1. trigonal In₂AlP₃ (P3m1, No. 156), uniaxial strain ∥ [0001]: +0.8%: PET-MAD-S 1.6+D3(BJ) (machine-learned potential) mean atomic volume 23.7 Å3/atom
2. tetragonal sodium monophosphide (NaP) (P4/mmm, No. 123): PET-OMat-S (machine-learned potential) mean atomic volume 17.5 Å3/atom; vs experimental value: NaP (P212121): volume = 21.60 Å³/atom (diffraction)
3. orthorhombic ordered Cd₀.₈Zn₀.₂S (Imm2, No. 44): GGA-PBE mean atomic volume 24.7 Å3/atom
4. monoclinic ZrTi₅N₆ (C2/m, No. 12): GGA-PBE mean atomic volume 10.1 Å3/atom